{"compound": "monoclinic Cu2GeS3(010)", "space_group": "Cc, #9", "system": "11.3 Å thick layer", "method": "LDA", "remark": "doubtful: it includes the strain energy of another functional's geometry", "surface energy per unit area [J m-2]": 0.62}
{"compound": "TiTaSi2(11-20)", "space_group": "P-6m2, #187", "system": "4.4 Å thick layer", "method": "PBEsol", "surface energy per unit area [J m-2]": 2.09}
{"compound": "hcp Na(0001)", "system": "12.4 Å thick layer", "measured": "Na (Im-3m): mean surface energy = 0.234 J/m² (estimated from the liquid's surface energy at the melting point)", "method": "EAM (force field)", "surface energy per unit area [J m-2]": 0.13}
{"compound": "C54 TiGe2(100)", "system": "6.2 Å thick layer", "method": "PET-OMat-S (machine-learned potential)", "surface energy per unit area [J m-2]": 1.48}